Simulation summary

[DFT (PBEsol)] Ag2Co3Cu2 in I4mm, tetragonal: bulk modulus = 166 GPa
[r2SCAN meta-GGA] N5Y4Zr in I4/m, tetragonal, neutral zirconium-on-yttrium antisite defect (Zr_Y), supercell size: 30 atoms: mean outward shift of the defect site's first shell of neighbours = -0.090 Å, largest shift of a host atom = 0.103 Å
[r2SCAN meta-GGA] Cl6LiTiTl2 in P-3m1, trigonal, (10-10) face, d_slab = 17.8 Å: surface energy = 0.09 J/m²
[r²SCAN+SOC] zinc telluride (ZnTe) in P42/mnm, tetragonal: computed smallest direct gap = 1.556 eV [measured: ZnTe (sphalerite, F-43m): band gap = 2.25 eV (at Γ)]
[HSE06 hybrid DFT] dicobalt boride (Co2B) in I4/mcm, tetragonal (remark: doubtful: the cells may be in different spin or electronic states, so their differences needn't come from the stated change): density of states within about 0.4 eV of the Fermi level = 0.236 states/eV per atom, spin polarisation near the Fermi level = -23.76 %, largest spin moment on one atom = 1.673 μB [measured: ordered moment = 0.76 μB (tetragonal I4/mcm, for Co, magnetization)]
[HISS+SOC] Al6Cu2RuW in Amm2, orthorhombic, (010) face, d_slab = 8.5 Å: work function = 4.52 eV
[PBEsol+DMFT] AlCo2Hf2Pt2Zn in P-4m2, tetragonal, zinc-site lithium (Li_Zn), 1 out of 4: largest lasting moment of a d shell in the paramagnet = 0.843 μB, largest instantaneous moment of a d shell = 1.545 μB
[DFT (PBEsol)] AuBa3 in R-3m, rhombohedral: bulk modulus = 12 GPa
[DFT (PBEsol)] FePtCu2 in P4mm, (110) surface, 5.7 Å film: mean distance to the nearest neighbour = 2.480 Å, distance between the film's outermost nuclei = 3.874 Å, shortest distance between two atoms = 2.426 Å
[DFT (PBEsol)] CrHf2N3 in Immm, orthorhombic, (010) face, d_slab = 8.9 Å: work function = 2.79 eV
[DFT (PBEsol)] chalcopyrite silver aluminum sulfide, aluminum-site nickel (Ni_Al), 1 out of 10: net spin moment of the cell = 3 μB, largest spin moment on one atom = 1.286 μB
[TASK] Al2Ru in Fddd, orthorhombic, ruthenium-site strontium (Sr_Ru), 1 out of 8 (remark: doubtful): net spin moment of the cell = 0.223 μB, largest spin moment on one atom = 0.022 μB